formula  space group  case  method  remark  calculated VBM–CBM gap [eV]  experiment
SnSi7  Cm, #8  under uniaxial strain of +4.5% in the [100] direction  r2SCAN meta-GGA  -  0.21  -
HfTi3O8  Immm  +2% uniaxial strain along [010]  DFT (PBEsol)  -  1.92  -
InGaAsSb  Pmm2, #25  +2.4% (100) biaxial strain  r2SCAN meta-GGA  -  0.00  -
CdHgNi4O8  I-4m2, #119  -  DFT (PBE)  -  0.00  -
SnGe3C4  Pm, #6  -  r2SCAN meta-GGA  -  0.23  -
Ga2NP  P-3m1, #164  -  LDA (VWN)  -  0.00  -
SnSi11  R3, #146  +4.5% (0001) biaxial strain  DFT (PBEsol)  doubtful: the gap is so narrow that the bands may be crossed or inverted  0.13  -
BaSrHfZrO6  Pmmm, #47  -  PBE0  -  5.74  -
wurtzite AlN  P63mc  on the lattice of GaN  WC+SOC  -  3.50  unstrained AlN (2H, P63mc): band gap 6.2 eV (300 K)
HgZrCO  P3m1, #156  -  DFT (PBE)  -  0.24  -
YNbO4  P-4m2, #115  -  DFT (PBE)  -  1.70  YNbO4 (C2/c): band gap 4.4 eV (transmittance)
Sc2CdS4  Fd-3m  -  HSE06 hybrid DFT  -  2.00  band gap 2.3 eV (spinel)
GaAlAs2  Pmn21  -  HSE06@PBE  -  1.75  -
Ag2NiSn  Pm, #6  +2.25% (001) biaxial strain  DFT (PBEsol)  -  0.00  -
CdHg2S3  Cm, #8  -1% (100) biaxial strain  PBEsol+D3(BJ)  -  0.15  -
cubic BaTiO3  -  -1.2% (111) biaxial strain  rSCAN  -  2.11  unstrained BaTiO3 (Pm-3m): band gap 3.41 eV (thermal gap from high-temperature equilibrium conductivity (above 600 C), conductivity minimum vs PO2)
K4CdP2  R-3m, #166  -  r²SCAN+SOC  -  1.17  -
RuPtPdNi  Pmmm, #47  -  vdW-DF-cx  -  0.00  -
Mg4PbSiO8  F-43m, #216  +1% (111) biaxial strain  DFT (PBE)  -  1.94  -
CdZnW2O8  P2, #3  -1.5% (010) biaxial strain  DFT (PBE)  -  2.90  -
Ta3NbN4O4  Cm  -1% biaxial strain in the (100) plane  DFT (PBE)  -  2.06  -
TiSi2O6  C222, #21  pressurized to 12 GPa  DFT (PBE)  -  4.45  -
Mg2STe  P3m1  +2.4% biaxial strain in the (11-20) plane  WC  -  1.11  -
W3MoS8  Pmm2, #25  -1% (010) biaxial strain  PBE+D3(BJ)  -  0.84  Mo0.25W0.75S2 (alloy, P63/mmc): optical gap 1.9 eV (1 layer, reflectance contrast at room temperature)